Computed values

With CAM-B3LYP, we obtain for Ga$_3$InP$_4$ [R3m] a volume of 21.7 Å³/atom. Calculations on Mg2BeZnS4 [R3m] with GGA-PBEsol yield a hole effective mass m$_h$* harmonically averaged over directions of 0.630 mₑ, an arithmetic mean of the Voigt and Reuss shear moduli of 24.12 GPa, a Young's modulus (Voigt–Reuss–Hill average) of 64.79 GPa, an elastic constant C$_{11}$ of 105.8 GPa and an elastic constant C$_{12}$ of 48.73 GPa. In experiments on NbSb2 (C2/m), the volume is 22.35 Å³/atom (diffraction). With GGA-PBEsol, we obtain for NbSb$_2$ (niobium diantimonide) [Immm] a volume of 23.6 Å³/atom. Calculations on Sb$_2$Sc$_3$Se [P$\bar{3}$m1] with PET-OMat-S (machine-learned potential) yield an elastic constant C$_{44}$ of 52.05 GPa, a Poisson's ratio (Voigt–Reuss–Hill average) of 0.278, a polycrystalline P-wave velocity of 4.658 km s⁻¹, a transverse wave speed c$_T$ in a polycrystalline solid of 2.583 km s⁻¹ and a Θ$_D$ (elastic) of 297.4 K. Calculations on Ca3MgO [Pm-3m] (on the lattice of Ba3MgO) with MS0 yield a mean density of states in a window of roughly ±0.2 eV centred on E$_F$ of 0.458 states/eV per atom. With PET-OMAD-S (machine-learned potential), we obtain for CdLaZn$_4$ [P4/mmm] a softest optical mode frequency at q = 0 (negative if unstable) of 58.78 cm-1. Calculations on Na2Te5 [C2/m] with SevenNet-l3i5 (machine-learned potential) yield a softest optical mode frequency at q = 0 (negative if unstable) of -32.97 cm-1. With r2SCAN+D3(BJ), we obtain for AsCaCdH [P6$_3$mc] (+1% axial strain in the [11$\bar{2}$0] direction) a strain energy per atom of 0.537 meV atom⁻¹ and a uniaxial tensile stress (negative in compression) of 0.868 GPa. Calculations on Fe$_3$Si$_2$W [P4/mmm] with GGA-PBEsol yield a mean density of states in a window of roughly ±0.4 eV centred on E$_F$ of 0.602 states/eV per atom. With PET-MAD-S 1.6 (machine-learned potential), we obtain for CaPbTe$_2$ [P4/mmm] a volume of 33.8 Å³/atom. With SevenNet-l3i5 (machine-learned potential), we obtain for Ag$_2$Al$_3$PdZr$_3$ [P$\bar{6}$2m] an arithmetic mean of the Voigt and Reuss shear moduli of 27.66 GPa, a Young's modulus (Voigt–Reuss–Hill average) of 76.89 GPa, an elastic constant C$_{11}$ of 149.4 GPa, an elastic constant C$_{12}$ of 104.0 GPa, an elastic constant C$_{13}$ of 99.77 GPa and an elastic constant C$_{33}$ of 141.1 GPa. With DD-r2SCANH, we obtain for GeS$_2$ (germanium(IV) sulfide) [I$\bar{4}$2d] (under 2 GPa pressure) a calculated smallest valence-to-conduction band gap at the same k-point of 4.162 eV. With r²SCAN, we obtain for CdCu$_2$S$_2$SiTe$_2$ [C2] (+2% axial strain in the [001] direction) a volume of 23.3 Å³/atom. Calculations on AuInNi$_2$ [P4/mmm] (in the Pd$_2$AuIn lattice) with r²SCAN yield a ρλ figure of merit for basal-plane transport of 33.29 10⁻¹⁶ Ω m² and a ρ$_{0λ}$ along c of 21.34 10⁻¹⁶ Ω m². Calculations on Ta2V3Cr [R-3m] (on the lattice of Zr2V3Cr) with HSE yield a calculated E$_g$ of 0.00 eV. Calculations on Cd$_3$Hg$_2$S$_5$ [R3m] (-3% axial strain in the [0001] direction) with PBEsol+D3 yield a strain energy per atom of 3.762 meV atom⁻¹ and a uniaxial tensile stress (negative in compression) of -1.585 GPa. Calculations on SrAg2PbGe [Imm2] (on the lattice of SrAg2GaGe) with GGA-PBEsol yield a mean density of states in a window of roughly ±0.2 eV centred on E$_F$ of 0.308 states/eV per atom. With LDA (VWN), we obtain for InTe$_2$Y [Pm] (in the YAlTe$_2$ lattice) a calculated E$_g$ of 0.00 eV. Calculations on CdS$_2$Zn [P4/mmm] with r²SCAN yield a volume of 18.4 Å³/atom. With DFT-LDA, we obtain for As$_6$Mg$_4$PV [Cm] (remark: doubtful: it includes the strain energy of another functional's geometry) a formation enthalpy of -0.18 eV atom⁻¹. Calculations on BrMg$_2$N [R$\bar{3}$m] with r²SCAN yield a softest optical mode frequency at q = 0 (negative if unstable) of 73.40 cm-1, an average lattice thermal conductivity at 300 K of 6.421 W/(m K), a lattice thermal conductivity perpendicular to the c axis at 300 K of 7.726 W/(m K) and an average κ$_L$ at 300 K (isotopically pure) of 6.526 W/(m K). With DFT-LDA, we obtain for delafossite CoO$_2$Pd [R$\bar{3}$m] (-0.8% isotropic strain within the (10$\bar{1}$0) plane) a mean density of states in a window of roughly ±0.2 eV centred on E$_F$ of 0.181 states/eV per atom and a mean Fermi speed of 4.795 10⁵ m/s. With SevenNet-l3i5 (machine-learned potential), we obtain for Ni2CuGa4 [I4/mmm] a bulk modulus K of 118 GPa. With PET-MAD-S 1.6 (machine-learned potential), we obtain for Ba$_2$CuLi [P4/mmm] an elastic constant C$_{44}$ of 11.25 GPa, a Poisson's ratio (Voigt–Reuss–Hill average) of 0.278, a polycrystalline P-wave velocity of 2.558 km s⁻¹, a transverse wave speed c$_T$ in a polycrystalline solid of 1.419 km s⁻¹ and a Θ$_D$ (elastic) of 144.3 K.